Mg2GeO4 (I4/mmm); rigid-ion Morse (force field) (remark: without LO-TO splitting); highest optical phonon frequency at Γ 850 cm^-1 [observed: Mg2GeO4 (Fd-3m): highest zone-centre phonon 777 cm⁻¹ (powder, Raman)]
Cr1 Mg1 Ru2 Zn1 (Pmmn); HSE06; calculated energy gap 0.00 eV
rock-salt BeO; PET-OMat-S (machine-learned potential); Hill-averaged shear modulus G<sub>H</sub> 109.2 GPa; Hill-averaged Young's modulus 279.4 GPa; c<sub>11</sub> 247.5 GPa; c<sub>12</sub> 192.9 GPa; c<sub>44</sub> 248.1 GPa; Poisson's ratio (Hill) 0.279 [observed: BeO (P63mc): shear modulus 162 GPa, Young's modulus 352 GPa (ceramic, 99.5% BeO), Poisson's ratio 0.26 (ceramic, 99.5% BeO)]
Co1 Cu3 Pt2 (Pmmm), +0.5% biaxial strain parallel to (001); WC; electronic density of states near the Fermi level (within about 0.2 eV) 0.711 states/eV per atom; near-E<sub>F</sub> spin polarization -48.71 %; highest spin moment of any atom 1.884 Bohr magnetons
ordered W<sub>0.625</sub>Mo<sub>0.375</sub> (P4/mmm); HSEsol; Hill-averaged shear modulus G<sub>H</sub> 164.4 GPa; Hill-averaged Young's modulus 423.1 GPa; c<sub>11</sub> 599.5 GPa; c<sub>12</sub> 191.9 GPa; c<sub>13</sub> 198.7 GPa; c<sub>33</sub> 595.1 GPa
Nb2 Pd1 S6 (C2/m), uniaxial [010] strain of +1%; r2SCAN+rVV10; electronic density of states near the Fermi level (within about 0.2 eV) 0.123 states/eV per atom
Cl12 Ni1 Ta2 (P-1), uniaxial [100] strain of -3.6%; rVV10 (remark: doubtful); hole effective mass (harmonic mean over directions) 3.777 m_0
Ti2Nb2WRu3 (P4mm); SevenNet-0 (machine-learned potential); ΔH<sub>f</sub> -0.43 eV/atom
B4 Ta1 W2 (Immm); r2SCAN; cell volume per atom 9.8 Å³ per atom
Hf1 Nb1 Te8 Zr2 (P2/m); optB88-vdW; electronic density of states near the Fermi level (within about 0.4 eV) 0.477 states/eV per atom
γ-TiAl (P4/mmm), uniaxial [110] strain of +2.25%; EAM (force field); lowest zone-centre optic mode frequency (negative when imaginary) 144.1 cm^-1
Ag1 Al1 Mo2 O8 (P-3m1); r2SCAN+rVV10; ΔH<sub>f</sub> -2.12 eV/atom